Measurements on Ge2SSe (alloy, Pnma) find an ionisation energy of 5.6 eV (XPS). Within HSE06@PBE, an isolated sheet of Ge$_2$SSe [P2$_1$/m, No. 11] (N = 2 layers) is found to have an ionization potential of 4.9 eV.

Within LDA, an isolated sheet of GeSb$_2$STe$_3$ [R3m, No. 160] (N = 2 layers) (remark: doubtful) is found to have an ionization potential of 4.9 eV.

A sheet of Sn2S3Se [C2/m] (2 layers) was studied in rev-vdW-DF2, where its ionization potential equals 6.3 eV.

Within HSE06@PBE, a sheet of InGaSSe [R3m] (4 layers) (remark: doubtful) is found to have an ionization potential of 6.5 eV.